{"formula": "Cr3Mn3In2", "sg": "Amm2", "xc": "r²SCAN", "heat of formation [eV per atom]": 0.04}
{"formula": "TiNb4Te8", "sg": "P6_3/mmc", "xc": "r²SCAN+rVV10", "heat of formation [eV per atom]": -0.63}
{"formula": "YMg3AsP2", "sg": "R3m", "xc": "r²SCAN+rVV10", "heat of formation [eV per atom]": -1.05}
{"formula": "CrRu4Ga2Al", "sg": "I4/mmm", "xc": "r²SCAN", "heat of formation [eV per atom]": -0.36}
{"formula": "InSn2Sb", "sg": "I-42d", "xc": "r²SCAN+rVV10", "heat of formation [eV per atom]": 0.01}
{"formula": "NaMnFeO3", "sg": "P1", "xc": "r²SCAN+U", "heat of formation [eV per atom]": -1.77}
{"formula": "CuSn3As5", "sg": "P1", "xc": "r²SCAN+rVV10", "heat of formation [eV per atom]": -0.06}
{"formula": "Ti6Fe7Zn5", "sg": "P-3m1", "xc": "r²SCAN", "heat of formation [eV per atom]": -0.22}
{"formula": "TiRhBi3", "sg": "Cmmm", "xc": "r²SCAN+rVV10", "heat of formation [eV per atom]": -0.22}
{"formula": "ZrNbMoN5", "sg": "P-1", "case": "no spin", "xc": "r²SCAN", "heat of formation [eV per atom]": -0.93}
{"formula": "K3DyF6", "sg": "P-62m", "xc": "r²SCAN", "heat of formation [eV per atom]": -3.46}
{"formula": "BaNi2TiO6", "sg": "P-1", "xc": "r²SCAN+U", "heat of formation [eV per atom]": -2.16}
{"formula": "WNiSi", "sg": "Pnma", "xc": "r²SCAN", "heat of formation [eV per atom]": -0.35}
{"formula": "Bi2PdHfSe6", "sg": "P3", "xc": "r²SCAN+rVV10", "heat of formation [eV per atom]": -0.70}
{"formula": "Li2Nb3O3", "sg": "Cm", "xc": "r²SCAN", "heat of formation [eV per atom]": -1.93}
{"formula": "VWCu2", "sg": "P-3", "xc": "r²SCAN", "heat of formation [eV per atom]": 0.00}
{"formula": "Zr3Nb2Sn2Si", "sg": "Fmm2", "xc": "r²SCAN", "heat of formation [eV per atom]": -0.60}
{"formula": "Al2CO", "sg": "Pbca", "case": "no spin", "xc": "r²SCAN+rVV10", "heat of formation [eV per atom]": -1.54}
{"formula": "Mn4W2O9", "sg": "Cc", "xc": "r²SCAN+U", "heat of formation [eV per atom]": -2.06}
{"formula": "Ca2Co12P7", "sg": "P-6", "xc": "r²SCAN", "heat of formation [eV per atom]": -0.63}
{"formula": "γ-GaSe", "xc": "vdW-DF-cx", "heat of formation [eV per atom]": -0.55, "lab value": "GaSe (P-6m2): formation enthalpy = -159 kJ/mol (298 K)"}
{"formula": "TiFeAl", "sg": "Pnma", "xc": "r²SCAN", "heat of formation [eV per atom]": -0.22}
{"formula": "MnPt2", "sg": "I4_1/amd", "xc": "r²SCAN", "heat of formation [eV per atom]": -0.60}
{"formula": "SrCrCoPdP3", "sg": "Cmcm", "xc": "r²SCAN", "heat of formation [eV per atom]": -0.61}